First-principles data

Formula	Symmetry	Case	measured	Functional	Remark	Result
FeWS3Se	P3m1	at 1 GPa	-	rev-vdW-DF2	-	net spin moment 0.28 μB/atom
RbZn4As3	P4/mmm, No. 123	biaxially strained by +1.5% in the (001) plane, cell otherwise fixed	unstrained RbZn4As3 (P4/mmm): band gap = 0.58 eV (polycrystal, Arrhenius fit of intrinsic resistivity above 595 K)	PBE0	-	calculated direct band gap 1.044 eV
HgZnS2	P3m1	-	-	PBEsol	-	length of lattice vector a 3.948 Å; unit-cell parameter c 6.579 Å; crystallographic density Dx 6.172 g/cc; mean distance to the closest neighbouring atom 2.378 Å
NaAgCl2	P3m1, No. 156	-	-	MACE-MPA-0 (machine-learned potential)	-	VRH shear modulus G 3.46 GPa; polycrystalline Young's modulus (Hill) 9.83 GPa; C11 32.82 GPa; C12 25.12 GPa; C13 18.38 GPa; C33 17.35 GPa
B2 LiMg	Pm-3m, No. 221	-	-	r²SCAN	-	density of states N(E) averaged over approximately EF ± 0.2 eV 0.384 states/eV per atom; Fermi velocity averaged over the Fermi surface 9.639 10⁵ m/s
FeCrO4	-	sheet	-	WC	-	vacuum work function 7.13 eV
Ni4O5	Cmcm	-	-	MACE-MPA-0 (machine-learned potential)	-	atomic volume 9.3 Å^3/atom
TaSi7C8	R3m, No. 160	-	-	PET-MAD-S 1.6 (machine-learned potential)	-	enthalpy of formation -0.26 eV atom⁻¹
Rb2CsScF6	I4/m, No. 87	(110) plane strained biaxially by -2.4%	-	LDA	doubtful	hole eff. mass (directional harmonic avg.) 2.671 m_0
ordered Ta0.6Nb0.4N	Amm2, No. 38	(001) plane strained biaxially by -0.5%	-	r²SCAN	-	longest Nb bond length in the first coordination shell 2.249 Å; lattice strain Δd/d0 of the (001) planes 0.273 %
Ag3CuCo2Sn2	P-4m2, No. 115	-	-	PET-OMat-S (machine-learned potential)	-	VRH shear modulus G 24.46 GPa; polycrystalline Young's modulus (Hill) 67.84 GPa; Hill-averaged Poisson ratio 0.387; speed of sound (longitudinal, polycrystalline) 3.724 km s⁻¹; polycrystalline shear wave velocity 1.602 km s⁻¹; Debye temperature derived from elastic moduli 213.1 K
HfSiC2	P63mc, No. 186	biaxially strained by +1.6% in the (0001) plane, cell otherwise fixed	-	HSE06@PBE	-	calculated direct band gap 1.958 eV
Pb2Ge3C5	C2, No. 5	at the lattice parameters of Pb2Si3C5	-	PBE	-	electron band mass 0.18 m_0
As3Sb	Pm	-	-	PET-OMAD-S (machine-learned potential)	-	atomic volume 23.1 Å^3/atom
Ba3Ti2SnO9	Cmmm, No. 65	(010) plane strained biaxially by +0.75%	-	PBE	-	calculated direct band gap 2.365 eV
MgZn2O3	R3, No. 146	(0001) plane strained biaxially by +1.6%	-	PBEsol	-	lattice strain Δd/d0 of the (0001) planes -1.852 %